| Formula | Symmetry | System | Method | Remark | Result | experimental value |
|---|---|---|---|---|---|---|
| W3ReO12 | Pmm2 | - | GGA-PBEsol | - | heat of formation -2.1 eV/atom | - |
| IrO2 | P42/mnm | -1.5% biaxial strain in the (001) plane | GGA-PBEsol | without LO-TO splitting | highest optical phonon frequency at Γ 793 cm⁻¹ | unstrained IrO2 (rutile, P42/mnm): highest zone-centre phonon 752 cm⁻¹ (A1g, highest of Raman-active modes only, Raman scattering) |
| ZrAg | R-3m | - | GGA-PBEsol | - | volume 19 Å³/atom | ZrAg (P4/nmm): volume 19.85 Å³/atom (diffraction) |
| Zn4Te3O | P-43m | - | GGA-PBEsol | doubtful | near-Fermi-level density of states (DOS, window half-width ≈ 0.2 eV) 0.138 states/eV per atom | - |
| ZrPtS4 | P3m1 | - | GGA-PBE | doubtful: it includes the strain energy of another functional's geometry | heat of formation -0.9 eV/atom | - |
| Al2SeS | P-6m2 | - | PBE+D3(BJ) | - | lowest zone-centre optic mode frequency (negative when imaginary) 25.34 cm⁻¹; mean clamped-ion dielectric constant 6.418 | - |
| SnZrO3 | R3m | -0.5% biaxial strain in the (0001) plane | HSE | - | calculated energy gap 3.7 eV | - |
| NiSi2 | Fm-3m | +3% biaxial strain in the (001) plane, other dimensions held | GFN1-xTB (tight binding) | - | strain energy Es 14.92 meV per atom; average of the two in-plane principal stresses (tension taken as positive) 4.849 GPa | - |
| WNb6 | Fmmm | -2.4% uniaxial strain along [100] | MACE-MPA-0 (machine-learned potential) | - | volume 18 Å³/atom | - |
| demicheleite-(I) (BiSI) | Pnma | +1.5% uniaxial strain along [010] | PBE0@PBE | - | calculated smallest valence-to-conduction band gap at the same k-point 3.083 eV | unstrained BiSI (Pnma): smallest direct gap 1.63 eV (room-temperature photoluminescence peak) |
| HfZrTi2O8 | C222 | - | r²SCAN | doubtful | hole effective mass (harmonic mean over directions) 2.740 m0 | - |
| SnGeSi6 | P-42m | at 2 GPa | PBE0@PBE | - | calculated smallest valence-to-conduction band gap at the same k-point 1.214 eV | - |